HISS run on copper disulfide (CuS2) [Pnnm, orthorhombic] finished: calculated energy gap = 0.00 eV [lab value: CuS2 (Pa-3): band gap 0 eV (a metal, no gap)]
SOGGA run on Sr4AgAs [P2/m, monoclinic], keeping the Ba4AgAs lattice finished: DOS near EF (about ±0.2 eV) = 0.825 states/eV per atom
hybrid DFT (HSE06) run on KNbO3 [P4mm] finished: calculated energy gap = 2.95 eV
DFT-PBEsol run on Li2ZnScInSe4S [Cm, monoclinic] finished: hole effective mass mh* harmonically averaged over directions = 0.711 m_e, Voigt–Reuss–Hill shear modulus = 13.29 GPa, E_VRH = 35.80 GPa, highest Gamma-point phonon wavenumber of the calculated cell = 381.6 1/cm, energy of mixing ΔE_mix (reference states: Li2ZnIn2Se4S and Li2ZnSc2Se4S, both in space group Cm) = -8.137 meV/atom, isotropic Poisson ratio (VRH) = 0.346